Calculated properties

N12-SX predicts that CuV2O6 (P-1) (-2.4% biaxial strain in the (001) plane) has a largest atomic spin magnetic moment of 0.748 μB. Experiment gives unstrained CuV2O6 (triclinic, P-1) an ordered moment of 0.7 μB (for Cu, 0 K, powder neutron diffraction with NMR extrapolation).